First-principles data

Pb2VO2(SeO3)2Cl (P2_1, no. 4) by r2SCAN+rVV10 → calculated minimum vertical gap between the valence and conduction bands 1.59 eV
hcp thallium by r2SCAN+D3 → rigidity modulus μ of the isotropic aggregate 6.43 GPa, Young's modulus of a randomly oriented polycrystal 18.2 GPa, isotropic Poisson's ratio 0.414, C11 40.5 GPa, C12 33.3 GPa, C13 29.0 GPa [experiment: shear modulus = 2.8 GPa (hexagonal), Young's modulus = 8 GPa (hcp), Poisson's ratio = 0.45 (α-Tl, hcp), C11 = 40.8 GPa (single crystal, 300 K), C12 = 35.4 GPa (alpha, hcp, single crystal, 295 K, adiabatic), C13 = 29 GPa (single crystal, 300 K, ultrasonic pulse-echo)]
K3Nb2AsSe11 (Cc, no. 9), on the r2SCAN+rVV10 structure by HSE06 with spin-orbit coupling → calculated bandgap 1.9 eV
full-Heusler Ru2MnSi by BEEF-vdW, with its ensemble's spread → enthalpy of formation -0.5 eV atom⁻¹
Ba5Nb4O15 (P-3m1, no. 164) by BLYP → lattice constant a 5.916 Å, c 12.083 Å [experiment: a = 5.795, c = 11.788 Å (298 K, diffraction)]
layered perovskite Sr2RuO4 (I4/mmm) by SCAN → compressional wave velocity vp 6.63 km/s, vT 3.68 km/s, θD 507 K [experiment: Debye temperature = 465 K (300 K, from elastic constants by resonant ultrasound spectroscopy)]
CsCl-type CsBr (Pm-3m) by r2SCAN+rVV10 (remark: without LO-TO splitting) → highest phonon wavenumber at q = 0 (without LO–TO splitting) 78 cm⁻¹ [experiment: highest zone-centre phonon = 76.39 cm⁻¹ (measured phonon dispersion)]
orthorhombic antimony triselenide, on the r2SCAN+rVV10 structure by QSGW with the vertex → calculated bandgap 1.5 eV [experiment: band gap = 1.2 eV (300 K)]
Ce3Al (P6_3/mmc, no. 194) by r²SCAN → cell volume per atom 26 A^3/atom [experiment: volume = 29.27 Å³/atom (diffraction)]
CuInTe2 (copper indium telluride) (I-42d, no. 122) by r2SCAN0 → calculated bandgap 1.9 eV [experiment: band gap = 1.01 eV (chalcopyrite)]
NiAs-type manganese arsenide by r²SCAN → cell volume per atom 17 A^3/atom [experiment: MnAs (Pnma): volume = 16.73 Å³/atom (diffraction)]
α-Sm (R-3m) by r²SCAN → compressional wave velocity vp 2.94 km/s, θD 175 K [experiment: longitudinal speed of sound = 2.89 km/s, Debye temperature = 169 K (low-temperature limit)]
CsCl-type thallium(I) bromide (Pm-3m, no. 221) by LAK → lattice constant a 4.089 Å [experiment: a = 3.98 Å (CsCl type)]
gamma-germanium nitride (Fd-3m, no. 227) by PBE0 → calculated bandgap 4.2 eV
δ3-molybdenum mononitride by PBEsol → enthalpy of formation -0.6 eV atom⁻¹ [experiment: MoN (phase not stated): formation enthalpy = -17 kcal/mol, or -0.369 eV/atom]
CsDyCdSe3 (Cmcm, no. 63) by PBEsol → cell volume per atom 30 A^3/atom [experiment: volume = 31.00 Å³/atom (153 K, diffraction)]